Simulation summary

1. ordered Mg₀.₇₅Hg₀.₂₅S (I-42m, tetragonal): r2SCAN+rVV10 enthalpy of formation -1.28 eV atom⁻¹
2. Ho6 O12 Os1 (R-3, rhombohedral): r2SCAN+rVV10 enthalpy of formation -3.43 eV atom⁻¹
3. In1 N1 Zr2 (R-3m, rhombohedral): r²SCAN enthalpy of formation -1.19 eV atom⁻¹
4. As1 Ga24 In7 O48 (Cm, monoclinic): B3LYP enthalpy of formation -1.81 eV atom⁻¹
5. Re1 Si1 Ti1 (P-62m, hexagonal): r²SCAN enthalpy of formation -0.79 eV atom⁻¹
6. sanmartinite (zinc tungstate): HSEsol enthalpy of formation -2.02 eV atom⁻¹; vs lab value: formation enthalpy -1231 kJ/mol (298 K, Kubaschewski's thermochemical tables)
7. Bi3 Lu1 O6 (R-3, rhombohedral): r²SCAN enthalpy of formation -1.85 eV atom⁻¹
8. N3 O2 Ti6 (C2/m, monoclinic): r²SCAN enthalpy of formation -2.10 eV atom⁻¹
9. Mo5 Nb3 (Im-3m, cubic): r²SCAN enthalpy of formation -0.11 eV atom⁻¹
10. MgNi2P (Pnma): r²SCAN enthalpy of formation -0.58 eV atom⁻¹
11. Fe1 Pd2 Pt2 (I4/mmm, tetragonal): r²SCAN enthalpy of formation -0.21 eV atom⁻¹
12. HfNi6Si4 (R-3m): GGA-PBEsol enthalpy of formation -0.64 eV atom⁻¹
13. Ag8 Cu8 Os1 Se32 Sn7 Zn8 (I-4, tetragonal): HSEsol enthalpy of formation -0.44 eV atom⁻¹
14. Ca2 Mn1 Nd2 Ni1 O8 (P2₁, monoclinic): r²SCAN enthalpy of formation -2.88 eV atom⁻¹
15. bismuth oxyselenide (Bi₂O₂Se) (I4/mmm, tetragonal): r2SCAN+D4 enthalpy of formation -1.10 eV atom⁻¹; vs lab value: formation enthalpy -437.7 kJ/mol, or -0.9072 eV/atom (298 K, temperature dependence of measured decomposition pressure)
16. tsumoite (bismuth monotelluride): optB86b-vdW enthalpy of formation -0.19 eV atom⁻¹; vs lab value: formation enthalpy -34 kJ/mol (298 K, EMF of concentration cells)
17. Co6 Fe1 Si3 (P2₁/m, monoclinic): r²SCAN enthalpy of formation -0.29 eV atom⁻¹
18. Ba1 Ni1 O5 Y2 (Immm, orthorhombic): r2SCANh enthalpy of formation -3.13 eV atom⁻¹
19. Ta2PtTe7 (C2/m): r2SCAN+D4 enthalpy of formation -0.40 eV atom⁻¹
20. Fe2 Ir3 (R-3m, rhombohedral): r²SCAN enthalpy of formation -0.08 eV atom⁻¹
21. Ag2 Al1 B1 O4 (I-4, tetragonal): r²SCAN enthalpy of formation -1.86 eV atom⁻¹
22. boron carbide (B₄C) (Cm, monoclinic): r²SCAN enthalpy of formation -0.13 eV atom⁻¹; vs lab value: B4C (R-3m): formation enthalpy -71.58 kJ/mol, or -0.1484 eV/atom (298 K)
23. Mg2 Pd5 Pt4 (P-1, triclinic): r²SCAN enthalpy of formation -0.41 eV atom⁻¹
24. As1 Be1 P1 Si1 (Cc, monoclinic): r2SCANh enthalpy of formation -0.39 eV atom⁻¹
25. Au5 Ta1 (P4/mmm, tetragonal): r²SCAN enthalpy of formation -0.05 eV atom⁻¹
26. Ba4Sr2B36NH (Cm), no spin: r²SCAN enthalpy of formation -0.47 eV atom⁻¹
27. calcium nitride chloride (Ca₂NCl) (R-3m, rhombohedral): HSE enthalpy of formation -1.62 eV atom⁻¹
28. Li1 Mg3 O11 P3 (Pnma, orthorhombic): r²SCAN enthalpy of formation -2.77 eV atom⁻¹
29. Sr23Hf4SnO32 (Cmmm): r²SCAN enthalpy of formation -3.10 eV atom⁻¹
30. Au3 La1 Sn2 (Immm, orthorhombic): r²SCAN enthalpy of formation -0.54 eV atom⁻¹
31. B3 Mn1 Ti1 (Cmcm, orthorhombic): r²SCAN enthalpy of formation -0.83 eV atom⁻¹
32. I6 Na2 Nb1 (P321, trigonal): r2SCAN+rVV10 enthalpy of formation -0.92 eV atom⁻¹